DFT results

Task: estimate the r2SCAN meta-GGA result for Sr5NbN5 (Pbcm).
Answer: bulk over shear modulus 2.13, longitudinal sound speed 5.19 km/s, transverse sound speed 2.79 km/s, mean sound speed 3.11 km/s, Debye temperature 347 K and minimum lattice thermal conductivity 0.84 W/(m K)

Q: What does r2SCAN meta-GGA give for cubic YPt7 intermetallic (Fm-3m) (remark: metallic, and in good metals electrons carry most of the heat)?
A: The bulk over shear modulus is 3.72, the longitudinal sound speed is 4.02 km/s, the transverse sound speed is 1.79 km/s, the mean sound speed is 2.02 km/s, the Debye temperature is 238 K and the minimum lattice thermal conductivity is 0.66 W/(m K).

Q: What does r2SCAN meta-GGA give for Zr2MoGe6 (C222) (remark: metallic, and in good metals electrons carry most of the heat)?
A: The bulk over shear modulus is 1.33, the longitudinal sound speed is 5.90 km/s, the transverse sound speed is 3.62 km/s, the mean sound speed is 3.99 km/s, the Debye temperature is 462 K and the minimum lattice thermal conductivity is 1.1 W/(m K).

Q: What does r2SCAN meta-GGA give for rhombohedral YSc3Al8 intermetallic (R3m) (remark: metallic, and in good metals electrons carry most of the heat)?
A: The bulk over shear modulus is 1.23, the longitudinal sound speed is 7.66 km/s, the transverse sound speed is 4.78 km/s, the mean sound speed is 5.27 km/s, the Debye temperature is 593 K and the minimum lattice thermal conductivity is 1.4 W/(m K).

Task: estimate the r2SCAN meta-GGA result for tetragonal lanthanum yttrium indium carbide (LaY2InC) (P4/mmm) (remark: metallic, and in good metals electrons carry most of the heat).
Answer: bulk over shear modulus 1.30, longitudinal sound speed 5.04 km/s, transverse sound speed 3.11 km/s, mean sound speed 3.43 km/s, Debye temperature 346 K and minimum lattice thermal conductivity 0.72 W/(m K)

Task: estimate the r2SCAN meta-GGA result for orthorhombic FeNi4 intermetallic (Immm) (remark: metallic, and in good metals electrons carry most of the heat).
Answer: bulk over shear modulus 2.15, longitudinal sound speed 6.19 km/s, transverse sound speed 3.32 km/s, mean sound speed 3.70 km/s, Debye temperature 499 K and minimum lattice thermal conductivity 1.5 W/(m K)

Task: estimate the r2SCAN meta-GGA result for ZrWB2 (Amm2) (remark: metallic, and in good metals electrons carry most of the heat).
Answer: bulk over shear modulus 1.37, longitudinal sound speed 6.89 km/s, transverse sound speed 4.20 km/s, mean sound speed 4.63 km/s, Debye temperature 608 K and minimum lattice thermal conductivity 1.7 W/(m K)

Q: What does r2SCAN meta-GGA give for LiBa4W2N7 (P2/c)?
A: The bulk over shear modulus is 2.02, the longitudinal sound speed is 4.10 km/s, the transverse sound speed is 2.24 km/s, the mean sound speed is 2.50 km/s, the Debye temperature is 281 K and the minimum lattice thermal conductivity is 0.68 W/(m K).

Q: What does r2SCAN meta-GGA give for Y3RhIr2Sn3 (P-62m) (remark: metallic, and in good metals electrons carry most of the heat)?
A: The bulk over shear modulus is 2.41, the longitudinal sound speed is 4.45 km/s, the transverse sound speed is 2.30 km/s, the mean sound speed is 2.57 km/s, the Debye temperature is 278 K and the minimum lattice thermal conductivity is 0.66 W/(m K).

Task: estimate the r2SCAN meta-GGA result for orthorhombic manganese nickel phosphide (Mn3NiP2) (Pmc2_1) (remark: metallic, and in good metals electrons carry most of the heat).
Answer: bulk over shear modulus 1.44, longitudinal sound speed 5.51 km/s, transverse sound speed 3.31 km/s, mean sound speed 3.66 km/s, Debye temperature 468 K and minimum lattice thermal conductivity 1.2 W/(m K)

Q: What does r²SCAN+rVV10 give for orthorhombic NiBi3 intermetallic (Pnma) (remark: metallic, and in good metals electrons carry most of the heat)?
A: The bulk over shear modulus is 2.89, the longitudinal sound speed is 2.30 km/s, the transverse sound speed is 1.12 km/s, the mean sound speed is 1.26 km/s, the Debye temperature is 126 K and the minimum lattice thermal conductivity is 0.29 W/(m K).
In experiments on it, the Debye temperature is 128 K (from the low-temperature heat capacity, on a polycrystal).

Task: estimate the r2SCAN meta-GGA result for orthorhombic yttrium silver zirconium sulfide (YAgZrS4) (Imma).
Answer: bulk over shear modulus 2.71, longitudinal sound speed 4.89 km/s, transverse sound speed 2.43 km/s, mean sound speed 2.73 km/s, Debye temperature 283 K and minimum lattice thermal conductivity 0.66 W/(m K)